DFT results

AgCu3S4Ti [P-43m, No. 215]
functional: r2SCAN+rVV10
enthalpy of formation: -0.69 eV atom⁻¹

F6GdIn [P2_1/m, No. 11]
functional: DFT-r2SCAN
mean atomic volume: 12.1 Å^3/atom

AsKMn4Se3 [C2/m, No. 12]
functional: r2SCAN+rVV10
mean atomic volume: 23.5 Å^3/atom

C2CuN2Na [P3m1, No. 156]
functional: DFT-r2SCAN
D_calc: 2.81 g cm⁻³
signed distance to the hull of all other phases (positive above): 275 meV atom⁻¹
cohesive energy Ec: 4.93 eV atom⁻¹

MnP2Sr2 [Cmc2_1, No. 36]
functional: DFT-r2SCAN
maximum atomic magnetic moment μ_max: 4.04 Bohr magnetons
net magnetization: 0.00 T
energetic preference for ferromagnetism over the lowest-lying alternative ordering: -99 meV per magnetic atom

AsCs2Rb [P6_3/mmc, No. 194]
functional: r2SCAN+rVV10
magnetic moment per atom: 0.00 Bohr magnetons per atom

F4NaTi [Pbcn, No. 60]
functional: DFT-r2SCAN
D_calc: 3.09 g cm⁻³
signed distance to the hull of all other phases (positive above): -24 meV atom⁻¹
cohesive energy Ec: 5.02 eV atom⁻¹

BCMoV [Cmcm, No. 63]
functional: DFT-PBE
magnetic moment per atom: 0.00 Bohr magnetons per atom

BaIrIn4 [Pmma]
functional: DFT-r2SCAN
mean atomic volume: 25.6 Å^3/atom
measured: volume = 25.03 Å³/atom (273 K, diffraction)

CdF6Pd2 [P2_12_12, No. 18]
functional: DFT-r2SCAN
magnetic moment per atom: 0.00 Bohr magnetons per atom

AgF2 [C2, No. 5]
functional: DFT-r2SCAN
mean atomic volume: 14.3 Å^3/atom
measured: AgF2 (Pbca): volume = 13.59 Å³/atom (diffraction)

Cr3Re2C3 [P-6m2]
functional: DFT-r2SCAN
enthalpy of formation: 0.14 eV atom⁻¹

CuZr2 [I4/mmm, No. 139]
functional: the RPA on formation and cohesion (on PBEsol's orbitals)
cohesive energy in the random-phase approximation: 5.21 eV atom⁻¹

NaCuFe2O4 [P21]
functional: DFT-r2SCAN
mean atomic volume: 14.1 Å^3/atom

Rb2FeO4 [Pnma]
functional: a test of r2SCAN+U's magnetic order (no splitting calculated)
HSE06-calculated average altermagnetic (AM) splitting of opposite-spin bands: 0.000 eV

InSe2Y [R-3m, No. 166]
functional: r2SCAN+rVV10
first-step mass loss due to Se release: 10.9 %

F6MnNi [P-31c, No. 163]
functional: r2SCAN+U
theoretical band gap: 2.69 eV

B2OsTa2 [P4/mnc, No. 128]
functional: DFT-PBE
magnetic moment per atom: 0.00 Bohr magnetons per atom

pyrite-type MnSe2
functional: r2SCAN+rVV10
theoretical smallest direct gap: 0.88 eV

KNi2AsO6 [P312]
functional: r2SCAN+U
maximum atomic magnetic moment μ_max: 1.65 Bohr magnetons
net magnetization: 0.00 T
energetic preference for ferromagnetism over the lowest-lying alternative ordering: -5 meV per magnetic atom

AuF5Li2 [I4/mcm, No. 140]
functional: DFT-HSE06
theoretical smallest direct gap: 4.00 eV
D_calc: 4.19 g cm⁻³

AlB3O6 [C2, No. 5]
functional: DFT-PBE
magnetic moment per atom: 0.00 Bohr magnetons per atom

Ba3F9Li2Na [P6_3/mmc, No. 194], compare: mixture
functional: DFT-PBE
volume per atom (PBE): 13.96 Å^3/atom
energy of formation calculated with the PBE functional: -3.414 eV atom⁻¹

As2Te3 [Pnma]
functional: r2SCAN+rVV10
magnetic moment per atom: 0.00 Bohr magnetons per atom

LuNOZn [P4/nmm, No. 129]
functional: DFT-HSE06
theoretical smallest direct gap: 1.80 eV
D_calc: 8.84 g cm⁻³

Ag2AuCsTe2 [P1, No. 1]
functional: rev-vdW-DF2
magnetic moment per atom: 0.00 Bohr magnetons per atom

C3CsMnN3 [Fm-3m, No. 225]
functional: DFT-r2SCAN
magnetic moment per atom: 0.00 Bohr magnetons per atom

CdClF [P31m, No. 157]
functional: DFT-r2SCAN
mean atomic volume: 18.8 Å^3/atom

F3Hf [Pm-3m, No. 221]
functional: r2SCAN+rVV10
D_calc: 5.44 g cm⁻³
cohesive energy Ec: 5.77 eV atom⁻¹
electronic density of states at the Fermi level N(EF): 0.433 per eV per atom

FNiO3Sb [Cc, No. 9]
functional: a test of r2SCAN+U's magnetic order (no splitting calculated)
HSE06-calculated average altermagnetic (AM) splitting of opposite-spin bands: 0.000 eV

BaMn3O4 [Ama2, No. 40]
functional: r2SCAN+U
mean atomic volume: 15.5 Å^3/atom

F3NaSn [P6_3mc, No. 186]
functional: HSE06+D3
enthalpy of formation: -2.52 eV atom⁻¹